DFT results

Crystal & Symmetry & System & Functional & Remark & Volume [Å³ per atom] & experiment \\
\hline
HfO2 & P3221 & - & GGA-PBE & - & 24 & HfO2 (P21/c): volume = 11.53 Å³/atom (diffraction) \\
GaN & - & - & MS2 & - & 12 & volume = 11.52 Å³/atom (diffraction) \\
Na9Sn4 & Cmcm & - & PET-OMat-S (machine-learned potential) & - & 29 & volume = 28.99 Å³/atom (diffraction) \\
Ag3Cu2NiSn2 & Pmm2 & -1% biaxial strain in the (010) plane & PET-OMat-S (machine-learned potential) & - & 17 & - \\
MnFe2Pd4Ni5 & P4mm & -3.6% biaxial strain in the (110) plane & GGA-PBEsol & - & 12 & - \\
La2Hf2O7 & Cmc21, no. 36 & - & GGA-PBEsol & - & 14 & - \\
In2SbAs & R3m, no. 160 & - & PET-OMAD-S (machine-learned potential) & - & 31 & - \\
CrMoN2 & Pmm2, no. 25 & -0.5% biaxial strain in the (001) plane & vdW-DF-cx & - & 9 & - \\
InAl3Sb4 & Pm & at 0.5 GPa & GGA-PBEsol & - & 30 & - \\
Ga4Sb3Bi & Cc, no. 9 & - & vdW-DF2 & - & 35 & - \\
NiCu2 & Fm-3m & - & RPBE & - & 14 & - \\
CrWMoC2 & R3m, no. 160 & - & GGA-PBE & - & 11 & - \\
Fe2Co2Pd & I4mm, no. 107 & +0.75% biaxial strain in the (100) plane & DFT-LDA & - & 11 & - \\
fcc Ti & - & - & GGA-PBEsol & - & 17 & Ti (P63/mmc): volume = 17.66 Å³/atom (diffraction) \\
MoGeC2 & P3m1, no. 156 & +3% uniaxial strain along [0001] & GGA-PBEsol & - & 12 & - \\
NbN & I41md, no. 109 & - & GGA-PBE & - & 11 & NbN (Fm-3m): volume = 10.47 Å³/atom (diffraction) \\
W2MoO9 & Cmmm, no. 65 & +1.5% uniaxial strain along [001] & SevenNet-0 (machine-learned potential) & - & 15 & - \\
WNbS3Te & P3m1 & - & PBE+D3(BJ) & - & 19 & - \\
ZrTiO4 & P21, no. 4 & +1.5% uniaxial strain along [010] & PET-OMat-S (machine-learned potential) & - & 11 & - \\
In2PSb & P-4m2 & - & r²SCAN & - & 30 & - \\
Zr2Nb3C2N3 & Cm, no. 8 & +3% uniaxial strain along [100] & PET-OMAD-S (machine-learned potential) & - & 11 & - \\
SbF4I & P4/nmm, no. 129 & - & DFT-LDA & - & 18 & - \\
RbNaLi2O2 & Pmn21, no. 31 & - & PET-MAD-S 1.6 (machine-learned potential) & - & 16 & - \\
Cd2MgS3 & I-4m2, no. 119 & - & GGA-PBEsol & - & 24 & - \\
GaAlN2 & P3m1, no. 156 & - & SevenNet-l3i5+D3(BJ) (machine-learned potential) & - & 11 & - \\
KAgO & F-43m, no. 216 & - & GGA-PBEsol & - & 18 & KAgO (I-4m2): volume = 22.34 Å³/atom (diffraction) \\
rock-salt SrSe & - & +3% biaxial strain in the (001) plane & GGA-PBEsol & - & 31 & unstrained SrSe (Fm-3m): volume = 30.23 Å³/atom (diffraction) \\
CsCl-type LaHg & - & - & AM05 & - & 28 & volume = 28.25 Å³/atom (diffraction) \\
BaPbZr2O6 & Pmm2, no. 25 & -1.2% uniaxial strain along [100] & GGA-PBE & - & 15 & - \\
Ta3S2 & Aem2, no. 39 & +3% biaxial strain in the (100) plane & CHGNet 0.3.0 (machine-learned potential) & - & 19 & unstrained Ta3S2 (Aem2): volume = 18.05 Å³/atom (diffraction) \\
PbFCl-type SrFBr & - & - & r²SCAN & - & 22 & - \\
spinel CoGa2O4 & - & - & r²SCAN & not the ground state & 10 & - \\